Computed values

crystal, symmetry, functional, remark, result, experimental value
cubic Ir₄Cu₃O₁₂, "Im-3, No. 204", DFT-r2SCAN, the magnetic order is undecided, net magnetic moment 0.27 μB per atom, -
Sr2GeAs2, P21/c, r2SCAN+rVV10, -, shear modulus 29 GPa; Young's modulus 71 GPa, -
orthorhombic thallium metaniobate, "Ima2, No. 46", "a Pourbaix diagram (r2SCAN, with tabulated energies of ions and oxides)", -, "largest share of its atoms other than O and H that dissolve or leave as gas at pH 1 from −0.7 to 0.7 V 50 %; volume of the solids with oxygen that it turns into where it is least stable at pH 1 from −0.7 to 0.7 V, over its own 0.0; largest driving force to decompose in water at pH 1 from −0.7 to 0.7 V 0.40 eV per atom", -
tetragonal Au₂HgO₄, "I4₁/a, No. 88", DFT-r2SCAN, -, density 11.80 g/cm³; energy above competing phases -74 meV/atom; cohesive energy 2.96 eV/atom, -
rhombohedral Mn₄Bi₂Se₇, "R3m, No. 160", r2SCAN+rVV10, -, share of Se p in the valence edge 73 %, -
rhombohedral TcCoO₃, "R3c, No. 161", DFT-r2SCAN, -, largest atomic moment 2.46 μB; magnetisation 0.00 T; lead of parallel spins over the best other order -166.6 meV per magnetic atom, -
rhombohedral RuLiO₃, "R32, No. 155", DFT-r2SCAN, -, volume 10.2 Å³ per atom, -
double perovskite NbScBa₂O₆, "Fm-3m, No. 225", DFT-r2SCAN, -, formation energy -3.42 eV per atom, -
LuSF, P4/nmm, DFT-HSE06, -, theoretical least direct gap 2.33 eV, -
hexagonal AlPtHf, "P-62m, No. 189", DFT-r2SCAN, -, density 12.75 g/cm³; energy above competing phases 8 meV/atom; cohesive energy 6.32 eV/atom; states at Fermi level 0.66 per eV per atom, -
Cs2Ga2GeAs4, Ibam, DD-RSH-CAM with spin-orbit coupling, -, theoretical excess of the least direct gap over the band gap by DD-RSH-CAM 0.03 eV, -
La2NiMnO6, P21/c, DFT-PBE, -, theoretical band gap 0.72 eV, "band gap = 1.42 eV (monoclinic B-site ordered double perovskite, ceramic, UV-visible absorption)"